{"formula": "Ga2SbS4", "sg": "P4/nnc", "xc": "r2SCAN+rVV10", "volume [Å³/atom]": 23}
{"formula": "cubic Sr6Mg23", "sg": "Fm-3m", "experiment": "volume 28.60 Å³/atom (diffraction)", "xc": "r2SCAN", "volume [Å³/atom]": 28}